PBEsol+SOC gives rhombohedral ScSbNi2O6 (space group R3, rhombohedral) (remark: not the ground state) a highest spin magnetic moment among all atomic sites of 1.546 μB and a highest atom-resolved orbital moment m_L in absolute value of 0.135 μB. Measurements on it find an ordered moment of 1.72 μB (for Ni, 4 K, neutron powder diffraction).
DFT-PBEsol predicts that hexagonal CsNdS2 (space group P6_3/mmc, hexagonal) (+3% biaxial strain in (0001), no Poisson relaxation) has a highest spin magnetic moment among all atomic sites of 2.928 μB, an E_strain of 14.27 meV per atom and a mean biaxial stress (tension positive) of 2.570 GPa.
DFT (r2SCAN) predicts that rhombohedral PdRuF6 (space group R-3, rhombohedral) (-0.5% equibiaxial strain in (0001)) has a highest spin magnetic moment among all atomic sites of 1.398 μB, an E_strain of 0.079 meV per atom and a mean biaxial stress (tension positive) of -0.228 GPa.
HSE03 predicts that hexagonal CaRhP (space group P6_3/mmc, hexagonal) (at the lattice parameters of CaAuP) has a highest spin magnetic moment among all atomic sites of 0.010 μB.